DFT results

Ga2S3 (Imm2) / r²SCAN+rVV10 / bulk modulus 41 GPa; vs experimental value: Ga2S3 (Cc): bulk modulus = 47 GPa (powder, high-pressure X-ray diffraction)
AgAlP2S6 (P-31c) / HSE06+D3 / theoretical Eg (direct) 3.14 eV / crystallographic density Dx 3.35 g/cc / decomposition energy (negative if stable) -15 meV per atom